Calculated properties

According to PBEsol, Sr2MnCoO6 (P4/mmm) has a magnetic moment per atom of 0.54 Bohr magnetons per atom. According to r2SCAN, FeZr₂ (I4/mcm) (+1% uniaxial strain parallel to [100]) (remark: without LO-TO splitting) has a highest optical phonon frequency at Γ of 252 cm^-1. According to PBEsol, AgCrS2 (R3m) (-0.75% uniaxial strain along [1-100]) has a mean atomic volume of 17.4 Å^3/atom. Experiment gives unstrained AgCrS2 (R3m) a volume of 18.11 Å³/atom (diffraction). At the LDA level, ScAlO₃ (scandium aluminate) (R32) shows a calculated direct band gap of 4.386 eV. At the PBE+D3 level, InTe₃Tl (R3m) shows a DOS near E_F (about ±0.2 eV) of 0.500 states/eV per atom. At the PBE level, ordered Sn₀.₀₆₂₅Ge₀.₀₆₂₅Si₀.₈₇₅ (P-42m) shows a lowest optical phonon frequency at Γ (imaginary shown as negative) of 85.68 cm^-1. According to PBE, MgCdZn2O4 (P3m1) (+2.25% biaxial strain in the (11-20) plane) has a mean atomic volume of 13.7 Å^3/atom. According to revPBE, InBP2 (P-4m2) has a lowest optical phonon frequency at Γ (imaginary shown as negative) of 117.6 cm^-1. At the GFN1-xTB (tight binding) level, GeSi₂ (P-3m1) shows a single-crystal elastic constant C44 of 36.83 GPa. According to r2SCAN, anatase titanium dioxide (I4₁/amd) (under biaxial strain of -1.2% in the (001) plane) has a harmonic average of the effective mass of holes over crystal directions of 1.553 m_e. In experiments on unstrained TiO2 (anatase, I41/amd), the hole mass is 0.8 m_e. At the PBE+D3(BJ) level, tetragonal AgI (P4/nmm) shows a lowest optical phonon frequency at Γ (imaginary shown as negative) of 37.41 cm^-1. At the r2SCAN level, defect chalcopyrite cadmium gallium selenide (+2% biaxial strain in (110), no Poisson relaxation) shows a mean nearest-neighbour distance of 2.469 Å, a shortest Cd–neighbor distance in the first coordination shell of 2.676 Å and a longest Cd–neighbour distance in the first coordination sphere of 2.689 Å. According to PBEsol+U, ordered Si₀.₅Ge₀.₅O₂ (F-43m) has a m_e* of 0.59 m_e. According to r2SCAN, Ag₂Se₄SiZn (I-4) has a single-crystal elastic constant C33 of 66.16 GPa, a single-crystal elastic constant C44 of 17.85 GPa, a Poisson's ratio ν_H in the Hill approximation of 0.373, a polycrystalline longitudinal sound velocity of 3.837 km s⁻¹, a v_t (polycrystal) of 1.725 km s⁻¹ and a θ_D from elastic constants of 200.4 K. At the PBEsol level, epsilon-FeSi (P213) (+0.8% uniaxial strain along [111]) shows a mean atomic volume of 10.7 Å^3/atom. According to PBEsol, ordered Hf₀.₅Zr₀.₂₅Ti₀.₂₅O₂ (I-42m) has an a of 4.996 Å, a lattice parameter c of 10.34 Å, a density of 8.034 g cm⁻³ and a mean nearest-neighbour distance of 1.972 Å.